Computed values

Calculations on Pb4Cd2S3Se3 (space group C2/m) with PET-OMat-S (machine-learned potential) yield a mean atomic volume of 26.4 A^3/atom.
Calculations on MgLa2Y (space group P4mm) with r2SCAN yield a mean atomic volume of 32.8 A^3/atom.
Calculations on Ta2WCo9 (space group P-3m1) with PBEsol yield a mean atomic volume of 11.4 A^3/atom.
Calculations on ScSb3Se4TeS (space group Pm) with r²SCAN+D3(BJ) yield a mean atomic volume of 27.3 A^3/atom.
Calculations on Cs2KLi3Se3O12 (space group Imm2) with r2SCAN yield a mean atomic volume of 19.0 A^3/atom.
Calculations on RhTeS2 (space group R-3m) with SevenNet-l3i5 (machine-learned potential) yield a mean atomic volume of 22.2 A^3/atom.
Calculations on Mg2Co3O8 (space group C2/m) with PBEsol yield a mean atomic volume of 9.6 A^3/atom.
Calculations on Sc2InGaO6 (space group R-3) with PBEsol yield a mean atomic volume of 12.1 A^3/atom.
With r2SCAN, we obtain for Sn8Bi2As3P (space group Pm) a mean atomic volume of 27.0 A^3/atom.
Calculations on VCu3Ru5 (space group Imm2) with r2SCAN yield a mean atomic volume of 12.9 A^3/atom.
With PBEsol, we obtain for CaMgLa4Se2S4 (space group Pm) a mean atomic volume of 24.0 A^3/atom.
With r²SCAN+rVV10, we obtain for RuIrO4 (space group I41md) a mean atomic volume of 10.4 A^3/atom.
With SCAN, we obtain for rocksalt potassium bromide a mean atomic volume of 35.5 A^3/atom. Measurements on it find a volume of 35.69 Å³/atom (diffraction).
With PBEsol, we obtain for ZrVSb (space group I4/mmm) a mean atomic volume of 19.0 A^3/atom.
Calculations on VCrRu2 (space group P4/mmm) with r²SCAN-L yield a mean atomic volume of 13.5 A^3/atom.
With r2SCAN, we obtain for fcc lanthanum metal (space group Fm-3m) a mean atomic volume of 36.7 A^3/atom. In experiments on it, the volume is 37.30 Å³/atom (diffraction).
Calculations on Ag2HgGeS3Se (space group Cm) with r2SCAN yield a mean atomic volume of 23.9 A^3/atom.
Calculations on SrTeO4 (space group P2/c) with PET-OMat-S+D3(BJ) (machine-learned potential) yield a mean atomic volume of 14.8 A^3/atom. Experimentally, SrTeO4 (Pbcn) has a volume of 15.40 Å³/atom (295 K, diffraction).
With r2SCAN, we obtain for LaRhSn2 (space group Cmcm) a mean atomic volume of 24.9 A^3/atom.
Calculations on WMo4S10 (space group Cm) with r²SCAN+D3(BJ) yield a mean atomic volume of 17.9 A^3/atom.
Calculations on Hf4ON4 (space group I4/m) with PBEsol yield a mean atomic volume of 12.1 A^3/atom.
With rev-vdW-DF2, we obtain for Sn3PtS8 (space group R-3m) a mean atomic volume of 22.6 A^3/atom.
Calculations on Mg2VI6 (space group C2/m) with MACE-MPA-0+D3(BJ) (machine-learned potential) yield a mean atomic volume of 33.5 A^3/atom.
Calculations on NbCo (space group P21/m) with MACE-MPA-0 (machine-learned potential) yield a mean atomic volume of 14.4 A^3/atom.